Computed values

formula, space group, system, theory, calculated band-gap energy [eV], measured
Mg2Zn2OF6, Pmmn, -, HSE06@PBE, 5.96, -
BaNi₂As₂, "I4/mmm, No. 139", at 20 GPa, optB88-vdW, 0.00, "BaNi2As2 (phase not stated) at ambient pressure: band gap = 0 eV (a metal, no gap)"
As2O3, Pccn, -, HSE03, 3.77, As2O3 (phase not stated): band gap = 4.0 eV
Hf2ZrTiSi4, Pm, -1.6% biaxial strain in the (010) plane, RPBE, 0.00, -
TaCrMoC3, P3m1, +1% biaxial strain in the (0001) plane, PBE, 0.00, -
Zr₂S₂TeSe, "P3m1, No. 156", -, r2SCAN, 0.00, -
NaBiTi₂O₆, "R3, No. 146", at 4 GPa, HSEsol, 3.77, "Bi0.5Na0.5TiO3 (rhombohedral perovskite, R3c) at ambient pressure: band gap = 3.3 eV"
Mg₃Tm, "Pm3̄m, No. 221", -, r2SCAN+rVV10, 0.00, -
TaW₂Mo₃N₆, "P3m1, No. 156", -0.75% biaxial strain in the (11-20) plane, PBE, 0.00, -
CsRbSn₂Cl₆, "P4/mmm, No. 123", -, HSE06@PBE, 1.04, -
RbHgF₃, "Pm3̄m, No. 221", +2% biaxial strain in the (001) plane, r2SCAN, 0.93, -
LaGd₃O₆, "P3m1, No. 156", -, HSEsol, 5.28, -
Se, "P3₁21, No. 152", -, HSE06@PBE, 1.00, band gap = 1.8 eV (grey (trigonal))
Ti₂CO, "R3̄m, No. 166", "+2% biaxial strain in the (11-20) plane, other dimensions held", LAK, 0.00, -
Sr₂ZrTiO₆, "Pmm2, No. 25", -, HSE06, 3.97, -
AlNbCSi, "R3m, No. 160", on the lattice of VNbCSi, PBE, 0.00, -